PBEsol run on Fe7Ni3 (space group C2/m, monoclinic) finished: lowest optical phonon at the zone centre (negative if imaginary) = 100.8 cm⁻¹
PBEsol run on GaAl2N3 (space group P3m1) finished: lowest optical phonon at the zone centre (negative if imaginary) = 144.6 cm⁻¹, mean electronic relative permittivity = 4.984, long-wavelength refractive index (mean over directions) = 2.232, birefringence (extraordinary less ordinary index) = -0.003 [measured: GaAl2N3 (alloy, P63mc): refractive index = 2.211 (film, along c, prism coupling at 632.8 nm)]
PET-OMat-S (machine-learned potential) run on TaRh (space group Pmma, orthorhombic) finished: lowest optical phonon at the zone centre (negative if imaginary) = 49.43 cm⁻¹
r2SCAN run on ULa2O6 (space group P-3m1, trigonal) finished: lowest optical phonon at the zone centre (negative if imaginary) = 77.50 cm⁻¹, mean electronic relative permittivity = 5.826, long-wavelength refractive index (mean over directions) = 2.414, birefringence (extraordinary less ordinary index) = -0.303
PET-OMat-S (machine-learned potential) run on MoAu7 (space group P-6m2, hexagonal) finished: lowest optical phonon at the zone centre (negative if imaginary) = 42.99 cm⁻¹
r2SCAN+D3(BJ) run on C34H26 (space group P-1, triclinic) (remark: doubtful: the cell isn't fully relaxed) finished: lowest optical phonon at the zone centre (negative if imaginary) = 56.90 cm⁻¹
HSE06 run on MoCo7 (space group P-6m2) (remark: doubtful: the run may have ended in a false, metastable or unconverged electronic or spin state) finished: lowest optical phonon at the zone centre (negative if imaginary) = -525.0 cm⁻¹
PBEsol run on ZrCd2Sb (space group I-4m2, tetragonal) finished: lowest optical phonon at the zone centre (negative if imaginary) = 77.14 cm⁻¹
MACE-MPA-0 (machine-learned potential) run on ScMn3Pt12 (space group P4/mmm, tetragonal) finished: lowest optical phonon at the zone centre (negative if imaginary) = 49.56 cm⁻¹
PBEsol run on InAuSb (space group F-43m, cubic) finished: lowest optical phonon at the zone centre (negative if imaginary) = 93.25 cm⁻¹
MACE-MPA-0 (machine-learned potential) run on MgIr2C6 (space group Cmmm, orthorhombic) finished: lowest optical phonon at the zone centre (negative if imaginary) = -217.4 cm⁻¹
rVV10 run on C3H5N3O4 (space group Cc, monoclinic), pressure: 3 GPa finished: lowest optical phonon at the zone centre (negative if imaginary) = 67.23 cm⁻¹
PET-OMat-S (machine-learned potential) run on Co3Pb2Al (space group I4/mmm, tetragonal) finished: lowest optical phonon at the zone centre (negative if imaginary) = 24.86 cm⁻¹
PBEsol run on Mo4AgGeC2 (space group P-6m2, hexagonal) finished: lowest optical phonon at the zone centre (negative if imaginary) = 70.67 cm⁻¹
MACE-MPA-0 (machine-learned potential) run on MoCo2Pt (space group I4/mmm) finished: lowest optical phonon at the zone centre (negative if imaginary) = 129.3 cm⁻¹
GFN1-xTB (tight binding) run on Pb4CdSe2Te3 (space group I4mm, tetragonal) finished: lowest optical phonon at the zone centre (negative if imaginary) = -71.51 cm⁻¹